Computed values

Measurements on GeSe (Pnma) find a volume of 22.91 Å³/atom (diffraction). We ran DFT (LDA) on germanium selenide (space group P3m1, no. 156) (remark: doubtful: it relaxed to a cell whose proportions differ from the given one's by over 8%) and found that its volume is 23.1 Å³/atom.

When HfNbSe4 (space group P2/m, no. 10) is calculated with rVV10, the formation energy is -0.99 eV/atom.

When ScHfTi2O4 (space group P2/m) is calculated with MS0, the calculated band gap is 0.00 eV.

When Ba2TaSnO6 (space group Fm-3m, no. 225) is calculated with DFT (r2SCAN) (remark: without LO-TO splitting), the highest zone-center phonon is 760 cm-1.

We ran DFT (PBEsol) on MoPt3 (space group Pmmn, no. 59) (+1.6% biaxial strain in the (100) plane, other dimensions held) (remark: without LO-TO splitting) and found that its highest zone-center phonon is 190 cm-1.

When Ba2LaS3 (space group P-3m1, no. 164) is calculated with DFT (LDA), the formation energy is -2.25 eV/atom.

We ran DFT (PBEsol) on ordered Ga0.4Al0.2In0.4Sb (space group R3m, no. 160) and found that its volume is 31.1 Å³/atom.

We ran hybrid DFT (HSE06) on Lu2OSeF2 (space group R-3m, no. 166) and found that its volume is 14.9 Å³/atom.

We ran EV93 on Sr2AuN (space group R-3m, no. 166) (remark: doubtful) and found that its mean electronic relative permittivity is 9.312 and its long-wavelength refractive index (mean over directions) is 3.051.

We ran hybrid DFT (HSE06) on ordered Cd0.25Hg0.5Zn0.25Te (space group P-4m2, no. 115) (+2% biaxial strain in the (110) plane) and found that its calculated band gap is 0.60 eV.

We ran DFT (PBEsol) on K2CaCd2Te4 (space group C2/m, no. 12) and found that its lowest optical phonon at the zone centre (negative if imaginary) is 39.55 cm⁻¹.

When Pt7Cu (space group Fm-3m, no. 225) is calculated with EAM (force field), the lowest optical phonon at the zone centre (negative if imaginary) is 71.12 cm⁻¹.